## SmNiB₄ in I4/mmm, (112) facet, spin-paired calculation
r2SCAN meta-GGA results
surface energy: 2.28 J/m2

## Ag3Ir5S9 in C2/m
HSE06 hybrid DFT results
volume: 18.9 Å³/atom

## 2H-tungsten disulfide in P6₃/mmc, temperature: 300
HSE06+D3 results
lattice thermal conductivity in its best direction at 300 K by the Boltzmann equation in HSE06: 222.55 W/(m K)
mean lattice thermal conductivity with one isotope of each element at 300 K by the Boltzmann equation in HSE06: 208.19 W/(m K)
share of the heat-carrying phonons' scattering that is by four-phonon collisions at 300 K by the Boltzmann equation in HSE06: 4.5 %
free path beyond which half of the heat is carried at 300 K by the Boltzmann equation in HSE06: 370.4 nm
lattice thermal conductivity along a at 300 K by the Boltzmann equation in HSE06: 222.55 W/(m K)
lattice thermal conductivity along b at 300 K by the Boltzmann equation in HSE06: 222.55 W/(m K)
experiment: thermal conductivity = 124 W/(m K) (in the basal plane, 295 K)

## zirconium disilicide (ZrSi₂) in Cmcm, spin-orbit: if heavy
r2SCAN meta-GGA results
resistivity at 300 K of a square wire 8 nm wide in r2SCAN, with any correction for spin-orbit coupling: 32.6 μΩ cm

## CaTa2NbON5 in P31
HSE06 hybrid DFT results
volume: 12.1 Å³/atom

## Na₂BaTe in I4/mmm
r2SCAN+rVV10 results
remark: the magnetic order is undecided
net moment: 0.07 μB/atom

## CrOs3B8 in P63/mmc
r2SCAN meta-GGA results
phonon-limited resistivity at 300 K along the best direction in r2SCAN: 5.37 μΩ cm
ratio of the highest to the lowest resistivity by direction in r2SCAN: 2.77
phonon-limited resistivity at 77 K by Ziman's formula in r2SCAN: 0.69 μΩ cm
rise of the phonon-limited resistivity with temperature at 300 K: 0.459 % per K
Drude lifetime of the electrons at 300 K in r2SCAN: 25.5 fs
plasma energy in r2SCAN: 4.52 eV

## In₇As₅S₃ in R3m
r2SCAN meta-GGA results
shear modulus: 24 GPa
Young's modulus: 61 GPa

## MnFeB4 in Pmc21
r2SCAN meta-GGA results
shear modulus: 223 GPa
Young's modulus: 540 GPa

## Ba₃NbO₆ in P1
r2SCAN, with HSE06's ε∞ results
static permittivity: 21.6

## K₂CaSi₄ in Pmmn
HSE06 hybrid DFT results
net moment: 0.00 μB/atom

## HfBeBC in P-3m1
r2SCAN meta-GGA results
volume: 9.5 Å³/atom

## Se11S in C2
Boltzmann equation in r2SCAN+rVV10 results
share of the lattice thermal conductivity that is tunnelling between modes at 300 K by the Boltzmann equation in r2SCAN: 16.00 %
ratio of the best direction's lattice thermal conductivity to the worst's at 300 K by the Boltzmann equation in r2SCAN: 4.14
lattice thermal conductivity in its worst direction at 300 K by the Boltzmann equation in r2SCAN: 0.70 W/(m K)
mean width of the phonons, as a share of their frequency, at 300 K by the Boltzmann equation in r2SCAN: 3.00 %
mean lattice thermal conductivity at 300 K by the Boltzmann equation in r2SCAN: 1.46 W/(m K)

## Cu3Cd2SbO6 in C2/m, temperature: 300, grain: 50
Boltzmann equation in PET-MAD, on a structure that the potential relaxed and DFT didn't results
share of the lattice thermal conductivity that is tunnelling between modes at 300 K by the Boltzmann equation in a learned potential: 5.00 %
share of the heat-carrying phonons' scattering that is by four-phonon collisions at 300 K by the Boltzmann equation in a learned potential: 15.0 %
free path beyond which half of the heat is carried at 300 K by the Boltzmann equation in a learned potential: 30.8 nm
lattice thermal conductivity along a at 300 K by the Boltzmann equation in a learned potential: 4.51 W/(m K)
lattice thermal conductivity along b at 300 K by the Boltzmann equation in a learned potential: 2.82 W/(m K)
lattice thermal conductivity along c at 300 K by the Boltzmann equation in a learned potential: 7.25 W/(m K)

## Sc₃AlN₂ in P6₃/mmc
r2SCAN meta-GGA results
density: 3.62 g/cm³
energy above competing phases: 59 meV/atom
cohesive energy: 5.78 eV/atom
states at Fermi level: 0.35 per eV per atom

## Sn₄Sb in R-3m
r2SCAN meta-GGA results
resistivity at 300 K of a square wire 8 nm wide in r2SCAN: 32.1 μΩ cm

## ZrIrBi in F-43m
r2SCAN+rVV10 results
density: 12.35 g/cm³
energy above competing phases: -143 meV/atom
cohesive energy: 6.15 eV/atom

## Ta2ZnGa5 in P-4m2, (001) surface
r2SCAN meta-GGA results
surface energy: 1.53 J/m2

## CoBe₆ in R-3
r2SCAN meta-GGA results
bulk modulus: 140 GPa

## Zr6ReOs2 in I4/mcm
Meep, on r2SCAN results
wire-grid extinction ratio at 365 nm: 35.0 dB
wire-grid transmittance at 365 nm: 65 %

## Pb₂YRuO₆ in C2/m
r2SCAN meta-GGA results
largest atomic moment: 1.49 μB
magnetisation: 0.00 T
lead of parallel spins over the best other order: -67 meV per magnetic atom

## ScSbTe₂I₂ in C2/m, (100) facet
r2SCAN+D4 results
surface energy: 0.13 J/m2

## Pt4HfS6 in C2/m, (11-1) surface
r2SCAN+D4 results
surface energy: 0.73 J/m2

## TlCuSe₄ in P2₁/c
r2SCAN+rVV10 results
lattice thermal conductivity in its best direction at 300 K by the Boltzmann equation in r2SCAN: 0.54 W/(m K)

## iridium pernitride (IrN₂) in P2₁/c
HSE06 hybrid DFT results
lattice thermal conductivity in its best direction at 300 K by the Boltzmann equation in HSE06: 199.49 W/(m K)

## Cu12Al4Ge3SiS20 in P1
r2SCAN meta-GGA results
theoretical band gap: 0.99 eV

## CsV₂O₅ in P2₁/c
r2SCAN+U results
shear modulus: 18 GPa
Young's modulus: 45 GPa

## Er₁₅Ga₂Si₁₄ in Pmma
r2SCAN+rVV10 results
volume: 20.6 Å³/atom

## La₂ZnO₄ in Pnma
DD-r2SCANH with spin-orbit coupling results
excess of the least direct gap over the band gap by DD-r2SCANH: 0.04 eV

## KN₃H in P1
HSE06 hybrid DFT results
remark: without LO-TO splitting
top optical phonon: 3581 cm-1

## LiIrSe₂ in P-3m1, temperature: 300
self-consistent phonons (a learned potential corrected by r2SCAN+rVV10, on DFT's structure as the potential relaxed it when warm) results
lowest static frequency in the superlattice at 300 K by SCPH in a potential corrected to r2SCAN: 36 cm⁻¹
static frequency of the softest mode that doubles the cell at 300 K by SCPH in a potential corrected to r2SCAN: 36 cm⁻¹
static frequency of the lowest optical mode at Γ at 300 K by SCPH in a potential corrected to r2SCAN: 184 cm⁻¹
static frequency of the lowest optical mode at Γ, if it's polar, at 300 K by SCPH in a potential corrected to r2SCAN: 184 cm⁻¹
anharmonicity σ at 300 K by SCPH in a potential corrected to r2SCAN+rVV10: 0.19
volume at 300 K by SCPH in a potential corrected to r2SCAN: 18.11 Å³ per atom

## Mg₁₇Ga₁₂ in I-43m
r2SCAN meta-GGA results
volume: 19.3 Å³/atom